Calculated properties

When Ni7Ga7C [P-1] (treated as non-magnetic) is calculated with r²SCAN, the atomic volume is 11.9 Å3/atom.
We ran vdW-DF-cx on BaHF [Pnma] and found that its atomic volume is 18.3 Å3/atom.
When Cs3ScV2O8 [P-3m1] is calculated with r²SCAN, the atomic volume is 18.1 Å3/atom.
We ran r²SCAN+rVV10 on PbZn2SnO6 [R-3] and found that its atomic volume is 11.7 Å3/atom.
When antiperovskite La3InO [Pm-3m] is calculated with optB86b-vdW, the atomic volume is 25.6 Å3/atom.
We ran r²SCAN+rVV10 on LaIr3B2 [P6/mmm] and found that its atomic volume is 13.8 Å3/atom. Experiment gives it a volume of 13.82 Å³/atom (diffraction).
When In2Hf4N3 [R3m] is calculated with r²SCAN, the atomic volume is 15.3 Å3/atom.
We ran r²SCAN on Sr3MgZrO6 [R-3c] and found that its atomic volume is 13.9 Å3/atom.
When YNiIn2 [Cmcm] is calculated with r²SCAN, the atomic volume is 20.6 Å3/atom. In experiments on YNiIn2 (Cmcm), the volume is 20.52 Å³/atom (diffraction).
We ran r²SCAN on TaPt5Si [P4/mmm] and found that its atomic volume is 15.5 Å3/atom.
We ran r²SCAN on Na3AsS4 [P-421c] and found that its atomic volume is 22.0 Å3/atom.
When breithauptite (NiSb) [P63/mmc] is calculated with r²SCAN, the atomic volume is 17.1 Å3/atom. In the lab, it shows a volume of 17.22 Å³/atom (diffraction).